Calculated properties

With HSE06 + spin-orbit coupling, we obtain for holes in KSe3 (C2) a Seebeck coefficient at 600 K (doping 1e+18 per cm³) of 581 μV/K, a Seebeck coefficient at 600 K (doping 1e+19 per cm³) of 384 μV/K, a Seebeck coefficient at 600 K (doping 1e+20 per cm³) of 200 μV/K and a Seebeck coefficient at 600 K (doping 1e+21 per cm³) of 78 μV/K.

Calculations on trigonal LiCrS2 (P-3m1, trigonal) (at T = 300 K) with r2SCAN meta-GGA yield a cubic forces at classical thermal displacements percent of harmonic of 16, a four phonon percent of heat carrying phonons scattering of 15 and a tunnelling percent of conductivity of 2.

Calculations on LuAsO4 (I41/amd) with r2SCAN meta-GGA (remark: without LO-TO splitting) yield a top optical phonon of 895 cm-1. When LuAsO4 (I41/amd) is measured, the highest zone-centre phonon is 905 cm⁻¹ (polarised Raman).

With r²SCAN+rVV10, we obtain for tetragonal AgCuHgSnTe4 (I-4, tetragonal) (at T = 300 K) a lattice thermal conductivity of 1.4 W/(m K), an isotopically pure lattice thermal conductivity of 1.4 W/(m K), a lattice thermal conductivity in 100 nm grains of 0.75 W/(m K), a lattice thermal diffusivity of 1.1 mm²/s, an isochoric heat capacity of 1.28 MJ/(m³ K) and a heat capacity weighted anharmonic linewidth percent of frequency of 4.1.

With r2SCAN meta-GGA, we obtain for orthorhombic Sr5Al2F16 (Ccce, orthorhombic) (remark: has imaginary modes) a static permittivity of 7.8.

With r2SCAN meta-GGA, we obtain for hexagonal YCuAl (P-62m, hexagonal) a superconducting gap of 0.064 meV, a London penetration depth of 60 nm, a coherence length of 980 nm, a Sommerfeld coefficient with phonon enhancement of 6.3 mJ/(K² mol of formula units), a states of both spins at Fermi level of 0.62 per eV per atom and a plasma energy of 3.9 eV.

Calculations on monoclinic calcium orthogermanate (Ca2GeO4) (P21/c, monoclinic) (at T = 300 K) with r2SCAN meta-GGA yield a frequency below which heat is carried in 100 nm grains (50%) of 73 cm-1 and a frequency below which heat is carried in 100 nm grains (90%) of 313 cm-1.

With r2SCAN meta-GGA, we obtain for Zn3Se2S (Cc) (at 300 K) a lattice thermal conductivity (a) of 15 W/(m K), a lattice thermal conductivity (b) of 14 W/(m K) and a lattice thermal conductivity (c) of 15 W/(m K).